Computed values

DFT-PBEsol run on Ag2GaS4Sc (space group I-4) finished: bulk modulus K = 69 GPa
mBJ run on ClIMgO2PbSr (space group Cm) finished: average electron effective mass = 0.83 mₑ
DFT-PBEsol run on BaINSr (space group P-3m1) finished: elastic modulus C33 = 84.19 GPa, elastic modulus C44 = 22.63 GPa, ν_VRH = 0.279, v_L (polycrystal) = 3.694 km/s, polycrystalline shear wave velocity = 2.046 km/s, Θ_D (elastic) = 222.8 K
DFT-PBEsol run on Ga2LaZn (space group R-3m) finished: ΔH_f = -0.50 eV/atom
rMS-RPBEl run on Ni2Sn3 (space group P63/mmc) finished: volume = 18.7 Å³/atom
DFT-PBEsol run on AlGaN3Sc (space group P3m1), ε_[1-100] = +1%, uniaxial (remark: without LO-TO splitting) finished: highest Γ-point phonon frequency = 697 cm^-1
DFT-r2SCAN run on BeCuP (space group P63mc) finished: lowest optical-branch frequency at the BZ center (negative for an imaginary mode) = 42.61 cm^-1
DFT (LDA) run on Li2Hg2TeSe (space group C2/m) finished: calculated direct band gap = 0.943 eV
DFT-PBEsol run on CdCsF6Y (space group P312) finished: ΔH_f = -3.15 eV/atom
DFT-PBEsol run on ordered In1.5Ga0.5Sb (space group P-3m1) finished: ΔH_f = 0.02 eV/atom
rMS-RPBEl run on AlAu2Zn (space group P4/mmm) finished: ΔH_f = -0.34 eV/atom
DFT-HSE06 run on ordered SrCdSi0.5Ge0.5 (space group P4mm), same cell size and shape as Sr2Mg2SiGe finished: lowest optical-branch frequency at the BZ center (negative for an imaginary mode) = 76.84 cm^-1
MACE-MPA-0 (machine-learned potential) run on O4PbZn2 (space group Fd-3m) finished: volume = 12.7 Å³/atom
DFT-PBEsol run on AlGeInTe3 (space group P3m1) finished: bulk modulus K = 43 GPa
DFT-PBEsol run on RhV (space group Pmma) finished: theoretical density = 9.672 g/cm^3, ⟨d_NN⟩ = 2.584 Å, cell length a = 4.253 Å, b = 2.697 Å, c-axis length = 4.607 Å, mean V-site bond distance (CN = 12) = 2.654 Å
optB88-vdW run on BNiPt2Y (space group P4/mmm) finished: ΔH_f = -0.71 eV/atom
WC run on Hf3Mo2Pd (space group P4/mmm), same cell size and shape as Nb3Mo2Pd finished: electronic DOS in a window of about ±0.2 eV centered on the Fermi energy = 0.864 states/eV per atom
DFT-HSE06 run on As2PY (space group Pm) (remark: doubtful: it includes the strain energy of another functional's geometry) finished: ΔH_f = -0.86 eV/atom
DFT-r2SCAN run on ordered BaS0.8Se0.2 (space group C2/m) finished: mean Ba-site bond distance (CN = 6) = 3.235 Å
AM05 run on Cd2HfO4 (space group C2/m) finished: volume = 13.5 Å³/atom
BLYP+D3(BJ) run on FGaS (space group R3m), external pressure of 8 GPa finished: lowest optical-branch frequency at the BZ center (negative for an imaginary mode) = 132.7 cm^-1
DFT-PBEsol run on RhNiCu6 (space group P4/mmm) (remark: without LO-TO splitting) finished: highest Γ-point phonon frequency = 268 cm^-1
rVV10 run on Ga2NiS4 (space group C2/m), ε_[010] = -3%, uniaxial (remark: doubtful: the gap is so narrow that the bands may be crossed or inverted) finished: calculated bandgap energy = 0.08 eV [experiment: unstrained Ga2NiS4 (P-3m1): band gap = 1.6 eV (0 K, indirect absorption edge against temperature)]
DFT-PBEsol run on AgLiSi2Sr (space group I-4m2), same cell size and shape as SrAgCuSi2 finished: ab-plane electron-phonon resistivity at 300 K = 17.76 μΩ-cm, 300 K lattice-scattering resistivity along c = 11.94 μΩ-cm, λ_ep = 0.362, mean free path of electrons at 300 K = 9.549 nm